Q: What does vdW-DF3-opt2 give for HgZnPb2Bi4 in I-4?
A: The volume is 38 Å³ per atom.

Q: What does DFT-r2SCAN give for La$_{2}$CuOsSi$_{6}$ in Amm2?
A: The volume is 18 Å³ per atom.

Q: What does r2SCAN+rVV10 give for Ag$_{2}$PtCuAl$_{2}$ in C2 (remark: doubtful: the cells may differ in a second way, such as a distortion that only some of them made, so their differences needn't come from the stated change)?
A: The volume is 15 Å³ per atom.

Task: estimate the DFT (LDA) result for WMoRhRu in Pmmm.
Answer: volume 14 Å³ per atom

In the lab, unstrained Si (Ia-3) shows a volume of 18.26 Å³/atom (diffraction).
Task: estimate the DFT-PBEsol result for silicon-III (uniaxial strain ∥ [001]: +1.5%).
Answer: volume 18 Å³ per atom

Task: estimate the PET-OMAD-S (machine-learned potential) result for RbScSe$_{2}$ in P-3m1.
Answer: volume 27 Å³ per atom

Task: estimate the WC result for CuAsO4 in I-4.
Answer: volume 13 Å³ per atom

Q: What does HSE06+D3 give for PtN$_{2}$O$_{2}$ in R-3m (+3% biaxial strain parallel to (0001))?
A: The volume is 14 Å³ per atom.

Task: estimate the PBEsol0 result for Mg$_{2}$Pb$_{3}$S$_{5}$ in R-3m.
Answer: volume 22 Å³ per atom

Task: estimate the PET-OMat-S (machine-learned potential) result for Co$_{4}$AlGa$_{2}$Ge in Pmmm.
Answer: volume 12 Å³ per atom

Task: estimate the BEEF-vdW result for Mn$_{3}$FeB$_{4}$ in Pm.
Answer: volume 8 Å³ per atom

Q: What does PET-MAD-S 1.6 (machine-learned potential) give for CsRbKAt$_{3}$ in C2/m?
A: The volume is 57 Å³ per atom.

Task: estimate the DFT-r2SCAN result for Hg$_{4}$Se$_{3}$S in Amm2 (uniaxial strain ∥ [010]: -1.5%).
Answer: volume 30 Å³ per atom

Q: What does DFT-r2SCAN give for TaAu$_{5}$ in C2/m (at p = 3 GPa)?
A: The volume is 17 Å³ per atom.

Task: estimate the SOGGA11 result for Ti$_{3}$Ir$_{2}$AuGa$_{2}$Al in Amm2.
Answer: volume 16 Å³ per atom

Task: estimate the PET-MAD-S 1.6 (machine-learned potential) result for Tl3In5S4 in P3m1.
Answer: volume 27 Å³ per atom

In the lab, unstrained GeO2 (P42/mnm) shows a volume of 9.26 Å³/atom (diffraction).
Task: estimate the DFT-r2SCAN result for rutile germania in P4$_{2}$/mnm (+2% biaxial strain parallel to (110)).
Answer: volume 10 Å³ per atom

When RuSn2 (I4/mcm) is measured, the volume is 19.37 Å³/atom (diffraction).
Q: What does DFT-PBEsol give for RuSn$_{2}$ in I4/mcm?
A: The volume is 19 Å³ per atom.

Q: What does DFT-PBEsol give for Sn$_{4}$CGe$_{3}$ in P3m1?
A: The volume is 25 Å³ per atom.

Q: What does DFT-r2SCAN give for CrRu$_{2}$Sn in R-3m?
A: The volume is 15 Å³ per atom.

As measured, AgAlS2 (P3m1) has a volume of 18.14 Å³/atom (diffraction).
Q: What does PET-OMat-S (machine-learned potential) give for silver aluminium sulfide in P-4m2?
A: The volume is 22 Å³ per atom.

Task: estimate the rVV10 result for vanadium disulfide in R-3m (-0.8% biaxial strain parallel to (0001)).
Answer: volume 18 Å³ per atom

Q: What does PET-OMAD-S (machine-learned potential) give for BaCdPb in P6$_{3}$/mmc (remark: doubtful: it relaxed to a cell whose proportions differ from the given one's by over 8%)?
A: The volume is 33 Å³ per atom.

Q: What does AM05 give for LaCu$_{2}$Zn$_{2}$ in I4/mmm (+1% biaxial strain parallel to (110))?
A: The volume is 18 Å³ per atom.